Task: estimate the PBEsol result for the (10-10) surface of LaHfAs2 in R-3m (9.2 Å film).
Answer: surface energy 1.57 J/m2

Q: What does PBEsol give for Cr4AuGeC2 in No. 187 (remark: without LO-TO splitting)?
A: The highest zone-center phonon is 707 cm-1.

Q: What does PBEsol give for TbGa2 in No. 191?
A: The lattice constant a is 4.191 Å, the lattice constant c is 3.986 Å, the density is 8.170 g/cm³, the mean distance to the nearest neighbour is 2.658 Å and the shortest distance between two atoms is 2.420 Å.
As measured, it has a = 4.18, c = 4.015 Å (diffraction).

Q: What does r²SCAN give for neutral Vac(Ag) in Mo5Ag2 in No. 139 (35-atom supercell)?
A: The mean outward shift of the defect site's first shell of neighbours is -0.111 Å and the largest shift of a host atom is 0.354 Å.